cubic CaGa3 (space group Pm-3m, cubic)
functional: MS1
ΔE_f: -0.29 eV atom⁻¹

LuScIn2N4 (space group I4/mmm), at 8 GPa
functional: LDA
calculated lowest direct bandgap: 0.472 eV

orthorhombic magnesium metatitanate (space group Cmcm, orthorhombic)
functional: rigid-ion Morse (force field)
average volume per atom: 10.1 Å³/atom
experimental value: MgTiO3 (R-3): volume = 10.26 Å³/atom (diffraction)

trigonal YScAlN3 (space group P3m1, trigonal), +0.8% uniaxial strain along [1-100]
functional: PBEsol on HSE06 bands + spin-orbit coupling
electron mobility averaged over all directions at 300 K: 510.1 cm²/Vs
longitudinal electron mobility (parallel to stress, 300 K): 511.1 cm²/Vs
mean electron mobility transverse to the applied stress at 300 K: 509.7 cm²/Vs
hole mobility μ_h at 300 K (averaged over directions): 330.9 cm²/Vs
μ_p (∥ stress, 300 K): 229.4 cm²/Vs
mean transverse hole mobility μ_h (⊥ loading axis, T = 300 K): 381.6 cm²/Vs

rhombohedral Ru5Al2 (space group R-3m, rhombohedral), on the lattice of Fe5Al2
functional: PBEsol
mean nearest-neighbour distance: 2.431 Å
mean first-shell distance at the Ru site: 2.588 Å

trigonal Ti3VGa2N2 (space group P3m1, trigonal)
functional: MACE-MPA-0 (machine-learned potential)
ΔE_f: -1.11 eV atom⁻¹

tetragonal La2NbAsO8 (space group I-4m2, tetragonal), +2% biaxial strain in the (100) plane
functional: evGW@r²SCAN
calculated bandgap energy: 7.60 eV

orthorhombic manganese phosphide (space group Cmcm, orthorhombic)
functional: PBEsol
average volume per atom: 11.1 Å³/atom
experimental value: MnP (Pnma): volume = 12.34 Å³/atom (diffraction)

cubic Sr6AlFeO2 (space group Fm-3m, cubic), -0.5% uniaxial strain along [111]
functional: MACE-MPA-0 (machine-learned potential)
strain energy: 0.164 meV atom⁻¹
σ (uniaxial, tension positive): -0.372 GPa

L12 Ag3Mg (space group Pm-3m, cubic)
functional: PBEsol
DOS near E_F (about ±0.2 eV): 0.285 states/eV per atom

trigonal Cu2Ga2S5 (space group P-3m1, trigonal)
functional: rVV10
ΔE_f: -0.51 eV atom⁻¹

rhombohedral Mg2Be3STe4 (space group R3m, rhombohedral)
functional: r2SCAN
lowest zone-center optical phonon frequency (negative if imaginary): 28.21 cm^-1